* Rh₃NiAl₆ in Amm2: hybrid DFT (HSE06) average volume per atom 13.4 Å³ per atom
* MnTe in F-43m, -0.75% biaxial strain in the (111) plane: MACE-MPA-0 (machine-learned potential) average volume per atom 32.8 Å³ per atom [experiment: unstrained MnTe (P63/mmc): volume 24.89 Å³/atom (diffraction)]
* Ni₂CuAuSe₈ in C2/m: DFT (r2SCAN) average volume per atom 20.6 Å³ per atom
* RbKMoCl₄Br₂ in C2, +1.2% strain applied along the [001] axis: DFT (r2SCAN) average volume per atom 29.7 Å³ per atom